Computed values

RbCsH2Cl4(100) slab in I422, 14.3 Å thin film
functional: HSE06 hybrid DFT
calculated band-gap energy: 6.4 eV

Ba-Pd-Au-Ag compound Ba6PdAu2Ag in R3, neutral barium-site vacancy (VBa) (site 2 of 2), 30-atom simulation cell, with respect to the elemental phases
functional: r2SCAN+SOC
remark: doubtful: it includes the strain energy of another functional's geometry
formation energy: 1.6 eV

CdTlAsBr6 in P312, neutral thallium on the bromine site (TlBr), 27-atom simulation cell, with respect to the elemental phases
functional: DFT (PBEsol)
formation energy: 1.8 eV

InGa2AlP4 in I-4, Si substituting for P, 1 in 16
functional: r2SCAN+D3(BJ)
calculated maximum gap around the Fermi energy: 1.482 eV
calculated HOMO-LUMO energy gap ΔE_HL: 0.000 eV

Sc4TiSb5 (scandium titanium antimonide) in I4/mmm, (001) surface plane, 14.4 Å thin film
functional: r2SCAN+D3(BJ)-ATM+SOC
electronic density of states near the Fermi level (within about 0.2 eV): 0.333 states/eV per atom

Sr3V2O8 in R-3m, Pb substituting for Sr (10-fold site), 1 in 6
functional: DD-r2SCANH
calculated maximum gap around the Fermi energy: 6.337 eV
calculated HOMO-LUMO energy gap ΔE_HL: 6.337 eV
lab value: undoped Sr3V2O8 (rhombohedral, R-3m): optical gap = 3.85 eV (fundamental absorption boundary, optical absorption)

Al5Ga3PAs7 in Pm, cadmium-for-aluminum substitution (CdAl) (site 2 of 5), x_Cd = 10%
functional: HSE06 hybrid DFT
calculated maximum gap around the Fermi energy: 1.941 eV
calculated HOMO-LUMO energy gap ΔE_HL: 0.000 eV

RbHg2InTe4 (rubidium mercury indium telluride) in I222, (010) surface plane, 13.2 Å thin film
functional: DFT (PBEsol)
EA: 3.8 eV

La2PdAs (lanthanum palladium arsenide) in Cmcm, (110) surface plane, 8.1 Å thin film
functional: v2-sregTM
electronic density of states near the Fermi level (within about 0.2 eV): 0.772 states/eV per atom

In4P2AsSb in Cm, selenium-for-arsenic substitution (SeAs) (site 2 of 2), 1-in-6 replacement
functional: DFT (PBEsol)
remark: doubtful
substitutional energy: -0.1 eV

Be2La2O5 (beryllium lanthanum oxide) in C2/c, nitrogen-for-oxygen substitution (NO) (site 3 of 4), 1-in-20 replacement
functional: BEEF-vdW
total spin moment m_s of the cell: 1 μB
maximum spin magnetic moment on a single atom: 0.485 μB

BiSc4Te2Se in P2/m, sulfur-for-selenium substitution (SSe), 1-in-4 replacement
functional: DFT (PBEsol)
electronic density of states near the Fermi level (within about 0.4 eV): 0.529 states/eV per atom

Ti-Cu-Ga compound Ti3CuGa3 in C2/m, (100) surface plane, 9.8 Å thin film
functional: r2SCAN meta-GGA
electronic density of states near the Fermi level (within about 0.2 eV): 0.893 states/eV per atom

FeSO4 in Pmn21, (100) surface, 8.9 Å film
functional: HISS
remark: not the ground state
calculated band-gap energy: 5.6 eV

ScRb2SbTe4 in P2/m
functional: PET-OMAD-S+D3(BJ) (machine-learned potential)
elastic Debye temperature θ_D: 201.9 K

Nb-Au-Zn compound NbAu2Zn3 in P4/mmm, neutral niobium-site vacancy (VNb), cell size N_atoms = 24
functional: r2SCAN meta-GGA
mean outward NN displacement Δr around the defect: -0.081 angstrom
maximum host-atom displacement: 0.182 angstrom

ordered In0.6Ga0.4P(100) slab in I-4m2, 6.0 Å thin film
functional: DFT (PBEsol)
EA: 4.8 eV

CdIn2Se4 (cadmium indium selenide) in I-42m, neutral cadmium-site vacancy (VCd), cell size N_atoms = 28
functional: r2SCAN meta-GGA
remark: doubtful: the cell, or its vacuum, may be too small for this result
calculated maximum gap around the Fermi energy: 0.326 eV
calculated HOMO-LUMO energy gap ΔE_HL: 0.326 eV
lab value: undoped CdIn2Se4 (P-42m): band gap = 1.55 eV (photocurrent spectral response in a photoelectrochemical cell)

BaPdCu5P2 (barium palladium copper phosphide) in P4/mmm, neutral phosphorus-site vacancy (VP), 36-atom simulation cell, with respect to the elemental phases
functional: PET-OMat-S (machine-learned potential)
formation energy: 1.9 eV

TiSiO4 in F-43m, neutral interstitial lithium (Li_i), 24-atom simulation cell, with respect to the elemental phases
functional: BEEF-vdW
formation energy: 1.0 eV

Ti2Cl3Br3 in P-62m, neutral Br vacancy, 24-atom cell, from the pure elements
functional: r2SCAN+D3(BJ)
formation energy: 3.3 eV

IrAl6Si2 (iridium aluminum silicide) in P-62m, (10-10) surface plane, 5.8 Å thin film
functional: mBEEF
work function: 4.3 eV

LaCuIrGe2 (lanthanum copper iridium germanide) in I-4m2, palladium-for-iridium substitution (PdIr), 1-in-5 replacement
functional: AM05
electronic density of states near the Fermi level (within about 0.4 eV): 0.606 states/eV per atom

Zr-Pt-Au compound ZrPt4Au4 in I4/mmm
functional: WC
electronic density of states near the Fermi level (within about 0.4 eV): 0.344 states/eV per atom

Cs2RbGaF6 (cesium rubidium gallium fluoride) in Fm-3m, (110) surface plane, 6.5 Å thin film
functional: rev-vdW-DF2
EA: 2.0 eV

Ni4ZnO5 (nickel zinc oxide) in C2/m
functional: HSE06 hybrid DFT
remark: not the ground state
calculated maximum gap around the Fermi energy: 3.362 eV
calculated HOMO-LUMO energy gap ΔE_HL: 3.362 eV
maximum spin magnetic moment on a single atom: 1.735 μB

CsKNa2Te2 (cesium potassium sodium telluride) in P-3m1
functional: PET-OMat-S (machine-learned potential)
atomic volume: 39 Å3/atom

Pd2PtTe3Se3 in R3, sheet, N = 4 layers
functional: rVV10
remark: doubtful
work function: 4.7 eV

TiPt3S8 (titanium platinum sulfide) in P-3m1
functional: DFT-LDA
calculated HOMO-LUMO energy gap ΔE_HL: 0.048 eV

WCoPt in Imm2
functional: LDA+SOC
electronic density of states near the Fermi level (within about 0.2 eV): 0.829 states/eV per atom

Mg-Pt compound MgPt2 in I41/amd, zinc-for-magnesium substitution (ZnMg), 1-in-8 replacement
functional: r2SCAN+rVV10
electronic density of states near the Fermi level (within about 0.4 eV): 0.425 states/eV per atom

1T-TiS2 in P-3m1, Ir substituting for Ti, 1 in 9
functional: vdW-DF3-opt2
substitutional energy: 3.4 eV